Computed values

Zn₃Se₂Te(010) slab (No. 9), 18.4 Å thin film by HSE12 => calculated E_gap 2.74 eV
TiSi₃C₄ (No. 8) by HSEsol => calculated E_gap 2.58 eV
cobalt phosphorus trisulfide (CoPS₃) (No. 12), 2D sheet, 2 ML by r2SCAN+rVV10 (remark: doubtful: the cells may differ in a second way, such as a distortion that only some of them made, so their differences needn't come from the stated change) => calculated E_gap 0.19 eV
CuAgCdSiS2Te2 (C2) by HSE06 hybrid DFT => calculated E_gap 1.07 eV
MgHgZn6S4Se4 (Fmm2) by DD-r2SCANH+SOC => calculated E_gap 2.64 eV
ordered In₀.₂Al₀.₈Sb(100) slab (No. 82), 14.8 Å thin film by r2SCAN meta-GGA => calculated E_gap 0.44 eV
IrNi₅(100) slab (No. 12), 15.0 Å thin film by r2SCAN meta-GGA => calculated E_gap 0.00 eV
Ba₂AuO₂I (No. 166) by HSE06 hybrid DFT => calculated E_gap 3.46 eV
ordered Ga₀.₅Al₀.₅Cl₂(001) slab (No. 14), 4.7 Å thin film by r2SCAN meta-GGA => calculated E_gap 4.95 eV
Pt₂Ag(001) slab (No. 11), 8.3 Å thin film by HISS+SOC => calculated E_gap 0.00 eV
ScZn2 (P63/mmc), (10-10) surface, 4.5 Å film by r2SCAN+rVV10 => calculated E_gap 0.00 eV
PtZn3 (I4/mmm), (100) surface, 9.5 Å film by HSE06 hybrid DFT => calculated E_gap 0.00 eV
IrPd2Te6 (P-31m), (10-10) surface, 12.3 Å film by HISS => calculated E_gap 0.00 eV
Nb₂IrCo₃(101̄0) slab (No. 194), 12.3 Å thin film by DFT-LDA => calculated E_gap 0.00 eV
FeSN (No. 31) by HSE06 hybrid DFT => calculated E_gap 0.00 eV
Pt₃Al₂ (No. 194) by SOGGA => calculated E_gap 0.00 eV
Y₂Rh₂Zn (No. 71) by HISS => calculated E_gap 0.00 eV
LaFe2Si (R3m), (11-20) surface, 7.8 Å film by HSE06 hybrid DFT => calculated E_gap 0.00 eV
Ta3Al2 (P4/mbm), (100) surface, 10.4 Å film by HSE06 hybrid DFT => calculated E_gap 0.00 eV
cubic cesium silver iron chloride by GGA-PBEsol (remark: not the ground state) => calculated E_gap 0.00 eV [measured: band gap 1.55 eV]
Pd2NiAu (R-3m), (10-10) surface, 6.4 Å film by HSE06 hybrid DFT => calculated E_gap 0.00 eV
HfTi11N16 (Pm) by GW (G0W0@r2SCAN) => calculated E_gap 0.97 eV
CdZn2SSe2 (I-4m2), (100) surface, 4.0 Å film by HSE06 hybrid DFT => calculated E_gap 3.00 eV
C₁₆N₈H₄₈BrCl₃ (No. 1) by HLE16 => calculated E_gap 6.56 eV